First-principles data

Calculations on tetragonal ZrO2 [P4_2/nmc] with GW (G0W0@PBEsol) yield a calculated smallest direct gap of 5.794 eV. When ZrO2 (tetragonal, P42/nmc) is measured, the smallest direct gap is 5.87 eV (film, nanostructure, 5 nm layers in Al2O3 nanolaminate, Al2O3 absorption subtracted, optical transmission and reflection).

Calculations on orthorhombic ordered Mg0.5Zn0.5O [Cmmm] (under biaxial strain of +1% in the (001) plane) with HSE06 yield a calculated smallest direct gap of 3.798 eV. Experimentally, Mg0.5Zn0.5O (alloy, P63mc) has a band gap of 4.5 eV (film).

Calculations on cubic AlSb [F-43m] (+2% [110] uniaxial strain, lateral dimensions fixed) with RS-DDH yield a calculated smallest direct gap of 1.705 eV. Experiment gives unstrained AlSb (F-43m) a smallest direct gap of 2.3 eV (300 K).

With PBEsol, we obtain for monoclinic Ag2Pb2Se3 [C2/m] a calculated smallest direct gap of 0.403 eV.

Calculations on rhombohedral In2Al5P3As4 [R3m] with MGGAC yield a calculated smallest direct gap of 2.755 eV.

Calculations on tetragonal Ba3Hf2O7 [I4/mmm] (under biaxial strain of -0.75% in the (100) plane) with GW (G0W0@r2SCAN) yield a calculated smallest direct gap of 5.173 eV.

With r2SCAN, we obtain for monoclinic CsK2Ag2H5 [C2/m] (with the lattice vectors of CsK2Na2H5) a calculated smallest direct gap of 1.993 eV.

Calculations on tetragonal MgCdZn2S4 [P-42m] with r2SCAN yield a calculated smallest direct gap of 2.589 eV.